Sn3WO6 (012) [No. 11]
functional: DFT (r2SCAN)
surface energy γ: 0.28 J/m^2

monoclinic silicon monoarsenide, wavelength: 580, thickness: 500, diameter: 5, bias: 0, gap: HSE06, bands: semilocal, shift: -0.3
functional: HSE06, with r2SCAN's spin-orbit correction and a shift set by hand
remark: with an input set by hand
calculated photodiode band gap: 1.22 eV

Sr2AgCuO4 [No. 12]
functional: r2SCAN+U with independent particles and r2SCAN+U's gap, where absorption reaches 1 per μm
remark: by direct transitions alone, 0.03 eV above the indirect gap
photon energy at α = 1 × 10⁴ cm⁻¹: 0.56 eV

BeSi2CN2 (001) [No. 119]
functional: r2SCAN+rVV10
surface energy γ: 2.83 J/m^2

sodium aurate [No. 141]
functional: DFT (r2SCAN)
V/N: 12.2 Å³ per atom

cubic barium ruthenium trioxide, double counting: following, bands: r2scan, kelvin: 600
functional: r2SCAN+DMFT at 600 K with no U on the anions
remark: with mostly assumed scattering
κel (DMFT, PM phase, T = 600 K): 22.6 W/(m K)

Cd2ZnBe7Te10 [No. 115]
functional: hybrid DFT (HSE06)
calculated min. direct gap: 2.29 eV

PdPt3Se4 [No. 84]
functional: DFT (r2SCAN)
calculated density: 10.55 g/cm³
energy relative to competing phases: 15 meV/atom
cohesion energy: 4.29 eV per atom

KVW2S6 [No. 189], temperature: 300
functional: Boltzmann equation in PET-MAD, on a structure that the potential relaxed and DFT didn't
average lattice thermal conductivity at room temperature from the Boltzmann transport equation with a machine-learned potential: 10.91 W/(m K)
κph at room temperature along the most thermally conductive direction, from the BTE using a machine learning potential (MLP): 15.80 W/(m K)
phonon thermal conductivity κph in the direction where it is lowest, from the Boltzmann equation with an ML potential at room temperature: 1.13 W/(m K)
κph anisotropy ratio (max/min, 300 K, MLFF + BTE): 13.92
average lattice thermal conductivity without isotope scattering at room temperature from the Boltzmann transport equation with a machine-learned interatomic potential: 11.12 W/(m K)
MLIP-predicted mean relative line width of the phonon modes at room temperature from the Peierls-Boltzmann equation: 0.70 %

Ti2Os2Ir2ZnSi [No. 166], element: Zn
functional: r2SCAN, harmonic
softest optical mode frequency at the Γ point (r2SCAN, negative for an unstable mode): 117 cm-1
ω_max(Γ) (r2SCAN, no LO-TO splitting): 322 cm-1
lowest wavenumber of the cell-doubling phonons calculated with r2SCAN (negative if imaginary): 64 cm-1
r2SCAN imaginary soft-mode frequency (most negative value, 0 if none): 0 cm-1
maximum phonon frequency (r2SCAN): 404 cm-1
r²SCAN mean phonon frequency: 203 cm-1

Mg2Al7O [No. 166]
functional: DFT (r2SCAN)
calculated density: 2.75 g/cm³
energy relative to competing phases: 98 meV/atom
cohesion energy: 3.64 eV per atom
total density of states (TDOS) at EF: 0.29 per eV per atom

RuRh3In4 [No. 229]
functional: r2SCAN+rVV10
V/N: 16.2 Å³ per atom

LuCu2Zn2P3 [No. 166]
functional: DFT (r2SCAN)
calculated density: 6.65 g/cm³
energy relative to competing phases: 35 meV/atom
cohesion energy: 3.74 eV per atom
total density of states (TDOS) at EF: 0.08 per eV per atom

Be12SiB6 [Cm]
functional: DFT (r2SCAN)
energy relative to competing phases: 36 meV/atom
total density of states (TDOS) at EF: 0.10 per eV per atom

aluminum orthovanadate [No. 35]
functional: DD-RSH-CAM
calculated band gap: 3.95 eV

Tb2OBr3 [No. 12], start: r²SCAN
functional: G0W0@r2SCAN
remark: 4f levels left out
G0W0-corrected r2SCAN minimum direct band gap: 2.12 eV
offset of the smallest direct gap above the band gap in G0W0 starting from r2SCAN: 0.17 eV

MgBeMn2Al4Mo3O16 [No. 156]
functional: hybrid DFT (HSE06)
maximum local magnetic moment: 3.94 μB
energetic preference for ferromagnetism over the lowest-lying alternative ordering: -3 meV per magnetic atom

AlTaN2 [No. 194]
functional: DFT (r2SCAN)
shear modulus of elasticity: 252 GPa
Young's modulus (Y): 598 GPa

PbHg3Ti4O12 [No. 148]
functional: r2SCAN+rVV10
V/N: 11.6 Å³ per atom

O3-NaCoO2 [R-3m]
functional: r2SCAN+U
bulk modulus B0: 159 GPa

AgZn4Pd2AuO8 [No. 47]
functional: hybrid DFT (HSE06)
magnetization M: 0.00 μ_B/atom

GeSiB31As31 (10-11) [No. 160]
functional: DFT (r2SCAN)
remark: may be polar
surface energy γ: 1.66 J/m^2

Hf2Co2SnSb [No. 122]
functional: DFT (r2SCAN)
V/N: 18.6 Å³ per atom

La2Sc2TeSe5 [No. 38]
functional: r2SCAN+D4
remark: without LO-TO splitting
highest phonon wavenumber at q = 0 (without LO–TO splitting): 273 cm-1

PZT 75/25 (001) [No. 4]
functional: DFT (r2SCAN)
surface energy γ: 0.80 J/m^2

Cr5Si3 [No. 140]
functional: DFT (r2SCAN)
V/N: 12.2 Å³ per atom
measured: volume = 12.18 Å³/atom (diffraction)

palladium disulfide [No. 166]
functional: HSE06+D3
static dielectric constant: 16.5

MgBeO2 (110) [No. 122]
functional: r2SCAN+rVV10
ionization energy: 6.06 eV

NbTe3 (010) [No. 63]
functional: r2SCAN+rVV10
workfunction: 5.01 eV

disodium hexafluorotitanate [No. 146]
functional: DFT (r2SCAN)
bulk modulus B0: 31 GPa

PbSn2PoTe2 [P3m1]
functional: r2SCAN+rVV10
V/N: 33.4 Å³ per atom

BiSbTe4 (0001) [No. 156]
functional: DFT (r2SCAN)
surface energy γ: 0.04 J/m^2